Formula & Space group & System & experimental value & Theory & Remark & Result \\
\hline
LuAs2O4Cl & P4/mmm & - & - & r²SCANh+SOC & - & calculated bandgap energy 1.36 eV \\
intermetallic TaVAl & Imma & - & - & MACE-MPA-0 (machine-learned potential) & without LO-TO splitting & highest optical phonon frequency at Γ 441 cm⁻¹ \\
intermetallic AuAgCuZn & F$\bar{4}$3m & - & - & SCAN+rVV10 & doubtful: it includes the strain energy of another functional's geometry & formation energy from the elements -0.12 eV per atom \\
ordered Y$_{2}$Se$_{1.5}$S$_{1.5}$ & Pmc2$_{1}$ & - & - & PET-OMat-S (machine-learned potential) & without LO-TO splitting & highest optical phonon frequency at Γ 299 cm⁻¹ \\
BaSbO3 & R-3 & - & - & r2SCAN meta-GGA & - & m$_{e}$* 0.29 m_e \\
Cs3Bi2Br9 & P-3m1 & -3% biaxial strain in the (0001) plane & unstrained Cs3Bi2Br9 (P-3m1): volume = 38.79 Å³/atom (diffraction) & r2SCAN meta-GGA & - & cell volume per atom 38.2 Å³ per atom \\
Al$_{5}$GaN$_{5}$P & R3 & - & - & PET-OMAD-S (machine-learned potential) & - & elastic constant C$_{44}$ 78.05 GPa; Hill-averaged Poisson ratio 0.266; calculated Vickers hardness (empirical relation) 13.49 GPa; polycrystalline longitudinal sound velocity 8.910 km/s; shear sound speed (polycrystalline) 5.029 km/s; Debye temperature from elastic constants 728.0 K \\
KSeS$_{7}$ & Cm & - & - & DFT-LDA & - & cell volume per atom 24.6 Å³ per atom \\
Bi$_{3}$AsO$_{4}$F$_{4}$ & P1 & - & - & SevenNet-0+D3(BJ) (machine-learned potential) & - & formation energy from the elements -1.76 eV per atom \\
BaSrMgAs$_{2}$ (barium strontium magnesium arsenide) & Cmc2$_{1}$ & at 1.5 GPa & - & HSE06 hybrid DFT & - & calculated direct band gap 1.677 eV \\
Mg$_{2}$SO & Cmmm & +5.4% shear strain between [010] and [100] & - & PET-OMAD-S+D3(BJ) (machine-learned potential) & - & ΔE vs. the undeformed cell 0.956 meV atom⁻¹; shear stress τ 0.511 GPa \\
Rh$_{2}$SbAsSe$_{2}$ & P2$_{1}$ & - & - & r²SCAN+SOC & - & m$_{e}$* 0.41 m_e \\
Mn$_{3}$HgS$_{2}$Te$_{2}$ & R3m & - & - & DFT (PBEsol) & not the ground state & frequency of the lowest Γ-point optical mode (negative values denote imaginary frequencies) 21.33 cm⁻¹ \\
MgZnTh2N4 & Pmm2 & - & - & DFT (PBEsol) & - & formation energy from the elements -1.16 eV per atom \\
CuLi$_{5}$O$_{2}$Te & P4/mmm & - & - & PET-MAD-S 1.6 (machine-learned potential) & without LO-TO splitting & highest optical phonon frequency at Γ 619 cm⁻¹ \\
ZrHfN$_{2}$O & I4mm & - & - & MS0 & - & cell volume per atom 17.4 Å³ per atom \\